Computed values

crystal; space group; system; lab value; functional; remark; result
SnAgNa2; P63/mmc; -; -; PBE; -; "unit cell dimension a 4.861 Å; lattice parameter c 10.42 Å; crystallographic density Dx 4.244 g/cc; mean NN distance 3.051 Å; minimum first-shell distance around Sn 2.807 Å; d_max from Sn to its first coordination shell 2.807 Å"
SnSi4C5; P3m1; -3% uniaxial strain along [1-100]; -; optB88-vdW; -; conduction-band effective mass 0.38 m_e
NbTaLi2O6; R3; +1.6% equibiaxial strain in (0001); -; HSE06@PBE; -; computed minimum direct energy gap 5.543 eV
GeSi4; C2/m; +2% uniaxial strain along [010]; -; PBE; -; conduction-band effective mass 0.30 m_e
AlGa2In2N5; C2221; uniaxially strained by -1% along [010]; -; PBE; -; "d_max from N to its first coordination shell 2.159 Å; average transverse strain 0.363 %"
BiCl3; -; freestanding sheet, uniaxially strained in-plane by +0.8%, normal to a shortest lattice vector; -; LDA; -; electron affinity (EA) 4.5 eV
ordered Ga0.75Al0.25N; P3m1; uniaxially strained by -0.75% along [0001]; -; PBE; -; "unit cell dimension a 3.200 Å; lattice parameter c 10.31 Å; crystallographic density Dx 5.308 g/cc; mean NN distance 1.939 Å; minimum first-shell distance around Ga 1.955 Å; d_max from Ga to its first coordination shell 1.975 Å"
In7Cu3Ni4; P3m1; -; -; PBEsol; doubtful; "unit cell dimension a 3.478 Å; lattice parameter c 25.46 Å; crystallographic density Dx 7.650 g/cc; mean NN distance 2.652 Å"
BiCu2SbS4; P21/m; -; -; HSE06; -; computed minimum direct energy gap 1.627 eV
NiCuSe2; P3m1; -; -; r2SCAN; -; heat of formation -0.2 eV atom⁻¹
Cs2GeF6; Fm-3m; -; -; HSE06@PBE; -; computed band gap Eg 8.3 eV
PbLi6Sc; R-3m; -; -; PET-OMat-S (machine-learned potential); -; heat of formation 0.0 eV atom⁻¹
PbSbAsO6; P312; +2.4% equibiaxial strain in (0001); -; PBEsol; -; volume per atom 14 Å³ per atom
Au2O3; Fdd2; uniaxially strained by +2.4% along [001]; unstrained Au2O3 (Fdd2): volume = 12.95 Å³/atom (diffraction); AM05; -; volume per atom 13 Å³ per atom
BAlN2; P-6m2; -; -; PBEsol; -; computed band gap Eg 2.0 eV
InSbSe2Te; R3m; at the lattice parameters of BiSbSe2Te; -; LDA; -; computed band gap Eg 0.4 eV
RuPdSi2; P21; -; -; PBEsol; -; computed band gap Eg 0.0 eV
NiCo3Fe; Cm; -2.25% equibiaxial strain in (001); -; PBEsol; -; "d_max from Co to its first coordination shell 2.513 Å; strain along the (001) plane normal 2.375 %"
PtNi3Cu2Al4; P3m1; +0.5% biaxial strain in the (10-10) plane; -; PBEsol; -; volume per atom 14 Å³ per atom
ordered GaTe0.25Se0.75; P3m1; external pressure of 4 GPa; -; PBE+D3(BJ); -; direction-averaged hole mass mh (harmonic mean) 0.158 m_e
PbHgSSe; Pmm2; at 6 GPa; -; PBEsol; -; volume per atom 23 Å³ per atom
SnLiSr; P63/mmc; +1.5% (0001) biaxial strain, out-of-plane dimension fixed; -; TPSS; -; "E_strain 3.317 meV per atom; mean biaxial stress (tension positive) 1.209 GPa"
MnAgSi; F-43m; -; -; SevenNet-l3i5 (machine-learned potential); -; volume per atom 18 Å³ per atom
Co3MgRb4F12; Im-3m; -; -; PBE+U; -; unit cell dimension a 8.320 Å